First-principles data

GGA-PBEsol run on Y2GaAlN4 in Cm, (010) surface, 3.5 Å film finished: ionization potential (IP) = 3.82 eV
GGA-PBEsol run on orthorhombic Ta3N5 (001), 15.4 Å thick layer finished: ionization potential (IP) = 4.77 eV; vs experiment: Ta3N5 (orthorhombic, Cmcm): ionisation energy 6.2 eV (nanostructure, UPS)
DFT-LDA run on PtS2 in #164, sheet, 1 layer thick finished: ionization potential (IP) = 6.53 eV
r²SCAN run on HgZnTe2 in R3m, (11-20) surface, 4.4 Å film finished: ionization potential (IP) = 5.44 eV
HSEsol run on ZnO, (100) film, approximately 11 Å thick, with Mg on the outermost Zn sites finished: ionization potential (IP) = 6.38 eV
HSE run on SnPtTeSSe2, neutral Sn on the Te site in a sheet, supercell of 36 atoms (remark: doubtful) finished: ionization potential (IP) = 5.43 eV
r²SCAN+D3(BJ) run on CdCl2 in #166, sheet, 2 layers thick finished: ionization potential (IP) = 8.35 eV
GGA-PBE run on SnPS3, Pb incorporated on the Sn sublattice in a sheet, 1 in every 6 substituted finished: ionization potential (IP) = 5.81 eV
WC run on AgInTe2 (11-20) in #160, 4.7 Å thick layer finished: ionization potential (IP) = 5.43 eV
DFT-LDA run on In2SeS in #8, sheet, 2 layers thick (remark: doubtful) finished: ionization potential (IP) = 5.86 eV
r²SCAN run on InGaSe2, sheet (remark: doubtful) finished: ionization potential (IP) = 6.04 eV
HSE06@PBE run on CaHfO2F2 (11-20) in #160, 7.3 Å thick layer finished: ionization potential (IP) = 7.25 eV
HSEsol run on FeSi-type OsSi (001), 7.1 Å thick layer (remark: doubtful: the step to a band edge, which was taken from another method's bands, may not hold here) finished: ionization potential (IP) = 5.18 eV
LAK run on WMoO6 in Pm, sheet, 2 layers (remark: doubtful) finished: ionization potential (IP) = 7.85 eV
GGA-PBEsol run on Pb6S5Se (010) in #12, 12.6 Å thick layer finished: ionization potential (IP) = 4.51 eV
r²SCAN run on InBAsBi in R3m, (11-20) surface, 4.1 Å film finished: ionization potential (IP) = 4.93 eV
revPBE+D3(BJ) run on CdHg2Te3 (010) in #44, 20.8 Å thick layer finished: ionization potential (IP) = 4.88 eV
HSE run on GeSe2 (110) in #122, 12.8 Å thick layer finished: ionization potential (IP) = 6.81 eV
GGA-PBEsol run on Ga2NP (11-20) in #156, 5.3 Å thick layer finished: ionization potential (IP) = 5.42 eV
PBE+D3 run on SnGe (10-10) in #186, H-terminated 11.2 Å slab finished: ionization potential (IP) = 4.11 eV
GGA-PBE run on TiSiO4 (100) in #65, 12.6 Å thick layer finished: ionization potential (IP) = 7.56 eV
rev-vdW-DF2 run on GeBiSbTe4 in R3m, sheet, 1 layer (remark: doubtful) finished: ionization potential (IP) = 5.37 eV
rVV10 run on Sn4Se5S3 in #8, sheet, 2 layers thick (remark: doubtful) finished: ionization potential (IP) = 6.11 eV
GGA-PBE run on CdZnSSe (11-20) in #160, 8.2 Å thick layer finished: ionization potential (IP) = 5.86 eV